NaAg3I4 in P-43m | PBE | incompressibility 21 GPa
D03 Mg$_{3}$La | PBEsol | incompressibility 40 GPa
monoclinic Ba$_{3}$Pd$_{6}$P$_{3}$Sb$_{2}$As in Cm | PET-OMAD-S (machine-learned potential) | incompressibility 57 GPa
rocksalt CdO | PBE+D3(BJ) | incompressibility 140 GPa [measured: bulk modulus 148 GPa (monteponite, 298 K, isothermal, K' fixed at 4)]
cubic LiGd$_{3}$Ag$_{4}$ in Im$\bar{3}$m | PET-OMat-S (machine-learned potential) | incompressibility 52 GPa
A15 Ta$_{3}$Au in Pm$\bar{3}$n | r2SCAN | incompressibility 216 GPa
YLuB4C4 in P4/m | PET-MAD-S 1.6 (machine-learned potential) | incompressibility 162 GPa
zincblende CdS in F$\bar{4}$3m | PBE | incompressibility 54 GPa [measured: CdS (greenockite, P63mc): bulk modulus 60.7 GPa (single crystal, 298 K, adiabatic, constant electric field)]
rhombohedral In$_{3}$Ga$_{2}$AsSb$_{4}$ in R3m | PET-OMAD-S (machine-learned potential) | incompressibility 44 GPa
hexagonal diamond Si in P6$_{3}$/mmc | PBEsol | incompressibility 94 GPa [measured: Si (diamond, Fd-3m): bulk modulus 99 GPa]
trigonal KTlTiF$_{6}$ in P3m1 | SevenNet-0 (machine-learned potential) | incompressibility 24 GPa
Hf2N2ClBr in R3m | PBE+D3(BJ) | incompressibility 56 GPa
hexagonal Fe$_{2}$InSb in P$\bar{6}$m2 | MACE-MPA-0 (machine-learned potential) | incompressibility 88 GPa
trigonal SnGe$_{2}$SSe$_{2}$ in P3m1 | PET-OMAD-S (machine-learned potential) | incompressibility 46 GPa
CsCl-type YCu | rVV10 | incompressibility 73 GPa [measured: bulk modulus 70.5 GPa (single crystal, from single-crystal elastic constants)]
orthorhombic Si$_{3}$C$_{2}$Ge in Imm2 | PET-OMAD-S (machine-learned potential) | incompressibility 152 GPa
orthorhombic TiTa$_{2}$Co$_{9}$ in Cmmm | PET-OMat-S (machine-learned potential) | incompressibility 220 GPa
monoclinic Ta$_{2}$WMo in C2/m | MACE-MPA-0 (machine-learned potential) | incompressibility 277 GPa
monoclinic CsAg$_{2}$Cl$_{2}$Br in P2$_{1}$/m | PBEsol | incompressibility 9 GPa
orthorhombic Ta$_{6}$CN$_{5}$ in Amm2 | MACE-MPA-0 (machine-learned potential) | incompressibility 298 GPa
monoclinic HfZrGe$_{4}$Si$_{2}$O$_{16}$ in C2/m | SevenNet-l3i5 (machine-learned potential) | incompressibility 223 GPa
rhombohedral ScInO$_{3}$ in R3c | LDA | incompressibility 189 GPa
monoclinic InCu$_{3}$O$_{2}$ in P2 | MACE-MPA-0 (machine-learned potential) | incompressibility 55 GPa
monoclinic Ti$_{3}$Hf$_{2}$C$_{2}$N$_{3}$ in Cm | MACE-MPA-0 (machine-learned potential) | incompressibility 266 GPa
orthorhombic Cs$_{2}$Y$_{2}$Hg$_{2}$SeS$_{5}$ in Amm2 | MACE-MPA-0 (machine-learned potential) | incompressibility 26 GPa
hexagonal TaW$_{2}$C$_{3}$ in P$\bar{6}$m2 | PBEsol | incompressibility 374 GPa
rhombohedral Cd$_{2}$Zn$_{3}$S$_{3}$Te$_{2}$ in R3m | Stillinger-Weber (force field) | incompressibility 80 GPa
L12 Pd$_{3}$Au | PBE | incompressibility 161 GPa
monoclinic Zr$_{2}$NbMoC$_{4}$ in C2/m | MACE-MPA-0 (machine-learned potential) | incompressibility 313 GPa
monoclinic Sc$_{2}$GaAlS$_{6}$ in Cm | PET-MAD-S 1.6 (machine-learned potential) | incompressibility 44 GPa
cubic MgZnRh$_{4}$O$_{8}$ in F$\bar{4}$3m | MACE-MPA-0 (machine-learned potential) | incompressibility 161 GPa
Pt2SSeTe2 in Pm | PBE+D3(BJ) | incompressibility 76 GPa